Computed values

When Fe5GaGe2 in I4/mmm is calculated with LDA, the total magnetic moment per atom is 0.4 μB per atom. We ran PBEsol on Cu6In2SnSb in P-6m2 and found that its volume per atom is 17 Å³ per atom. When Ba4Pt2AuZn in P-6m2 (+0.8% biaxial strain in the (11-20) plane) is calculated with HSE06, the density of states within about 0.2 eV of the Fermi energy is 0.554 states/eV per atom. When Ba4Br2C2ClIN4 in P1, no. 1 is calculated with MACE-MPA-0 (machine-learned potential), the volume per atom is 28 Å³ per atom. We ran GLLB-SC on monoclinic Ga2S3 in Cc, no. 9 (under biaxial strain of +3.6% in the (001) plane, other dimensions fixed) and found that its computed band gap is 3.3 eV. Measurements on unstrained Ga2S3 (monoclinic, Cc) find a band gap of 3.05 eV (single crystal, 300 K, thermoreflectance). When O5Si2Zn in C2/c, no. 15 is calculated with rigid-ion Morse (force field) (remark: without LO-TO splitting), the highest optical phonon frequency at Γ is 968 cm^-1. When I6SnSr2 in R-3m, no. 166 (at 1 GPa) is calculated with rev-vdW-DF2, the computed band gap is 1.9 eV. We ran HSE06 on CsRbCu2SSe in Amm2 and found that its formation energy from the elements is -0.9 eV per atom.